orthorhombic As1 N3 Nb2 Ta2 (space group Pmm2); r2SCAN meta-GGA; lattice constant a: 2.984 Å; lattice parameter b: 3.032 Å; lattice parameter c: 10.97 Å; crystal density: 11.12 g/cm^3; nearest-neighbor distance averaged over all atoms: 2.300 Å; shortest N–neighbor distance in the first coordination shell: 2.268 Å
tetragonal Pb1 Se4 Sr3 (space group P4/mmm); r2SCAN meta-GGA; lattice constant a: 4.418 Å; lattice parameter c: 12.52 Å; crystal density: 5.340 g/cm^3; nearest-neighbor distance averaged over all atoms: 3.115 Å; shortest Sr–neighbor distance in the first coordination shell: 3.104 Å; d_max from Sr to its first coordination shell: 3.157 Å
Sc3Cu2 (space group I4/mmm), at 4 GPa; r2SCAN meta-GGA; lattice constant a: 3.230 Å; lattice parameter c: 17.31 Å; crystal density: 4.819 g/cm^3; nearest-neighbor distance averaged over all atoms: 2.741 Å; mean distance between the Sc site and its first-shell neighbors: 3.115 Å
tetragonal Al1 B1 P2 (space group P4̄m2), -1% biaxial strain parallel to (001); r2SCAN meta-GGA; lattice constant a: 3.452 Å; lattice parameter c: 5.240 Å; crystal density: 2.652 g/cm^3; nearest-neighbor distance averaged over all atoms: 2.108 Å; shortest B–neighbor distance in the first coordination shell: 2.043 Å; d_max from B to its first coordination shell: 2.043 Å
orthorhombic Pt6 Ta1 V1 (space group Cmmm); r2SCAN meta-GGA; lattice constant a: 5.522 Å; lattice parameter b: 7.974 Å; lattice parameter c: 5.524 Å; crystal density: 19.15 g/cm^3; nearest-neighbor distance averaged over all atoms: 2.749 Å; shortest Pt–neighbor distance in the first coordination shell: 2.737 Å
chalcostibite CuSbS₂, at a pressure of 2 GPa; r2SCAN meta-GGA; lattice constant a: 6.017 Å; lattice parameter b: 3.758 Å; lattice parameter c: 14.32 Å; crystal density: 5.118 g/cm^3; nearest-neighbor distance averaged over all atoms: 2.314 Å; shortest Cu–neighbor distance in the first coordination shell: 2.262 Å [experiment: CuSbS2 (chalcostibite, Pnma) at ambient pressure: density 5.011 g/cm³ (calculated from X-ray cell); CuSbS2 (orthorhombic chalcostibite, Pnma): a = 6.021, b = 3.802, c = 14.501 Å (powder XRD, on the paper's own axes)]
tetragonal Ge2 Ni2 Pd1 Rh1 (space group P4mm); r2SCAN meta-GGA; lattice constant a: 3.557 Å; lattice parameter c: 6.242 Å; crystal density: 9.922 g/cm^3; nearest-neighbor distance averaged over all atoms: 2.391 Å; average distance from Pd to its 13 nearest neighbors: 2.814 Å
orthorhombic La1 N2 O1 Ta1 (space group Ima2); DFT (PBEsol); lattice constant a: 7.868 Å; lattice parameter b: 5.767 Å; lattice parameter c: 5.739 Å; crystal density: 9.281 g/cm^3; nearest-neighbor distance averaged over all atoms: 2.095 Å
wurtzite BAs, uniaxial strain ε = -3% along [0001]; r2SCAN meta-GGA; lattice constant a: 3.374 Å; lattice parameter c: 5.411 Å; crystal density: 5.337 g/cm^3; nearest-neighbor distance averaged over all atoms: 2.040 Å; shortest As–neighbor distance in the first coordination shell: 2.040 Å; d_max from As to its first coordination shell: 2.059 Å [experiment: unstrained BAs (zincblende, F-43m): density 5.22 g/cm³ (300 K)]
cubic Cl6 Rb2 S1 (space group Fm3̄m), uniaxial strain ε = -0.5% along [111]; r2SCAN meta-GGA; lattice constant a: 9.942 Å; crystal density: 2.810 g/cm^3; nearest-neighbor distance averaged over all atoms: 2.595 Å; shortest Rb–neighbor distance in the first coordination shell: 3.510 Å; d_max from Rb to its first coordination shell: 3.525 Å; avg. transverse strain εT: 0.106 %
Hg3ZnS4 (space group P-43m); r2SCAN meta-GGA; lattice constant a: 5.787 Å; crystal density: 6.814 g/cm^3; nearest-neighbor distance averaged over all atoms: 2.429 Å
orthorhombic Ge4 Sn1 (space group Imma); r2SCAN meta-GGA; lattice constant a: 4.141 Å; lattice parameter b: 4.144 Å; lattice parameter c: 29.35 Å; crystal density: 5.396 g/cm^3; nearest-neighbor distance averaged over all atoms: 2.514 Å; shortest Sn–neighbor distance in the first coordination shell: 2.612 Å
tetragonal Ba1 C2 Fe2 (space group I4/mmm), -3% biaxial strain parallel to (001); r2SCAN meta-GGA; lattice constant a: 3.398 Å; lattice parameter c: 11.49 Å; crystal density: 6.837 g/cm^3; nearest-neighbor distance averaged over all atoms: 2.140 Å; shortest Fe–neighbor distance in the first coordination shell: 1.885 Å; d_max from Fe to its first coordination shell: 1.885 Å
tetragonal Ba1 Pt1 Te1 (space group I4₁md); r2SCAN meta-GGA; lattice constant a: 4.670 Å; lattice parameter c: 16.06 Å; crystal density: 8.722 g/cm^3; nearest-neighbor distance averaged over all atoms: 2.958 Å
CsCl-type TiRu; r2SCAN meta-GGA; lattice constant a: 3.071 Å; crystal density: 8.536 g/cm^3; nearest-neighbor distance averaged over all atoms: 2.660 Å; average distance from Ti to its 8 nearest neighbors: 2.660 Å [experiment: a = 3.06 Å (CsCl type)]
delafossite CuAlO₂ (space group R3̄m); DFT (PBEsol); lattice constant a: 2.850 Å; lattice parameter c: 16.90 Å; crystal density: 5.135 g/cm^3; nearest-neighbor distance averaged over all atoms: 1.865 Å [experiment: a = 2.87, c = 16.98 Å (CsCl2I type), density 5.06 g/cm³ (delafossite)]
Zr2SSeTe2 (space group P3m1), -1% biaxial strain in the (0001) plane; r²SCAN+rVV10; lattice constant a: 3.823 Å; lattice parameter c: 12.93 Å; crystal density: 5.565 g/cm^3; nearest-neighbor distance averaged over all atoms: 2.712 Å; shortest Te–neighbor distance in the first coordination shell: 2.902 Å; d_max from Te to its first coordination shell: 2.913 Å
monoclinic Co4 Fe6 Ni1 Pd1 (space group C2/m); DFT (PBEsol); lattice constant a: 7.722 Å; lattice parameter b: 6.191 Å; lattice parameter c: 6.056 Å; crystal density: 8.903 g/cm^3; nearest-neighbor distance averaged over all atoms: 2.432 Å; angle between the a and c axes of the conventional cell: 108.5 degrees
beta-Ga₂O₃ (space group C2/m), -1% biaxial strain parallel to (001); r2SCAN meta-GGA; lattice constant a: 12.13 Å; lattice parameter b: 3.009 Å; lattice parameter c: 5.844 Å; crystal density: 6.007 g/cm^3; nearest-neighbor distance averaged over all atoms: 1.856 Å; shortest O–neighbor distance in the first coordination shell: 1.831 Å [experiment: Ga2O3 (C2/m): a = 4.982, c = 13.433 Å (298 K, on the paper's own axes); unstrained Ga2O3 (β, C2/m): density 5.863 g/cm³]
YAuSn (space group P63mc); r2SCAN meta-GGA; lattice constant a: 4.669 Å; lattice parameter c: 7.482 Å; crystal density: 9.512 g/cm^3; nearest-neighbor distance averaged over all atoms: 2.865 Å [experiment: a = 4.636 Å (X-ray diffraction)]
orthorhombic Ga1 In2 N4 Y1 (space group Pmm2); HSE06 hybrid DFT; lattice constant a: 3.491 Å; lattice parameter b: 7.139 Å; lattice parameter c: 4.790 Å; crystal density: 6.179 g/cm^3; nearest-neighbor distance averaged over all atoms: 2.069 Å
hexagonal Al2 Co3 Sr1 (space group P6/mmm); r2SCAN meta-GGA; lattice constant a: 5.499 Å; lattice parameter c: 3.761 Å; crystal density: 5.369 g/cm^3; nearest-neighbor distance averaged over all atoms: 2.580 Å; average distance from Al to its 6 nearest neighbors: 2.461 Å
orthorhombic Bi2 S4 Sr1 (space group Cmcm); HSE06 hybrid DFT; lattice constant a: 4.025 Å; lattice parameter b: 13.32 Å; lattice parameter c: 13.67 Å; crystal density: 5.744 g/cm^3; nearest-neighbor distance averaged over all atoms: 2.782 Å
monoclinic Ca1 Cd2 Cs2 Te4 (space group C2/m); r2SCAN meta-GGA; lattice constant a: 17.53 Å; lattice parameter b: 4.658 Å; lattice parameter c: 9.013 Å; crystal density: 4.947 g/cm^3; nearest-neighbor distance averaged over all atoms: 3.100 Å; angle between the a and c axes of the conventional cell: 108.2 degrees
PdAuZn (space group Cm); r2SCAN meta-GGA; lattice constant a: 8.566 Å; lattice parameter b: 3.950 Å; lattice parameter c: 5.578 Å; crystal density: 13.35 g/cm^3; nearest-neighbor distance averaged over all atoms: 2.669 Å; angle between the a and c axes of the conventional cell: 103.5 degrees
orthorhombic Hf1 O4 Sn1 (space group Cmmm), -1.5% biaxial strain parallel to (100); r2SCAN meta-GGA; lattice constant a: 6.813 Å; lattice parameter b: 6.717 Å; lattice parameter c: 3.150 Å; crystal density: 8.323 g/cm^3; nearest-neighbor distance averaged over all atoms: 2.053 Å; shortest O–neighbor distance in the first coordination shell: 2.048 Å
hexagonal Ba1 Sr1 (space group P6̄m2); DFT (PBEsol); lattice constant a: 4.244 Å; lattice parameter c: 7.032 Å; crystal density: 3.405 g/cm^3; nearest-neighbor distance averaged over all atoms: 4.244 Å
tetragonal Ag2 Ga2 Y1 (space group I4/mmm); r2SCAN meta-GGA; lattice constant a: 4.267 Å; lattice parameter c: 10.74 Å; crystal density: 7.546 g/cm^3; nearest-neighbor distance averaged over all atoms: 2.645 Å
monoclinic La1 Na2 Sb1 Te4 (space group P2/m); r2SCAN meta-GGA; lattice constant a: 7.885 Å; lattice parameter b: 4.533 Å; lattice parameter c: 7.932 Å; crystal density: 5.069 g/cm^3; nearest-neighbor distance averaged over all atoms: 3.167 Å; angle between the a and c axes of the conventional cell: 109.2 degrees
triclinic Al2 O11 Si3 Sn1 (space group P1); r²SCAN+D3(BJ); lattice constant a: 5.231 Å; lattice parameter b: 5.258 Å; lattice parameter c: 9.430 Å; crystal density: 3.197 g/cm^3; nearest-neighbor distance averaged over all atoms: 1.662 Å
rhombohedral Mo2 N1 (space group R3̄m), at a pressure of 4 GPa; r2SCAN meta-GGA; lattice constant a: 2.869 Å; lattice parameter c: 14.92 Å; crystal density: 9.649 g/cm^3; nearest-neighbor distance averaged over all atoms: 2.138 Å; shortest N–neighbor distance in the first coordination shell: 2.138 Å; d_max from N to its first coordination shell: 2.138 Å [experiment: Mo2 N1 (cubic, Fm-3m) at ambient pressure: density 9.46 g/cm³ (298 K)]
orthorhombic At3 La1 (space group Cmcm); r²SCAN+D3(BJ); lattice constant a: 4.497 Å; lattice parameter b: 14.60 Å; lattice parameter c: 10.40 Å; crystal density: 7.480 g/cm^3; nearest-neighbor distance averaged over all atoms: 3.341 Å